Calculated properties

[r2SCAN+rVV10] AcY2Tl3Se6 (space group C2/m): atomic volume = 30.3 Å³/atom
[r2SCAN+rVV10] C6H10Cl2Cu2N2O2 (space group C2/c): atomic volume = 11.3 Å³/atom [measured: volume = 11.85 Å³/atom (100 K, diffraction)]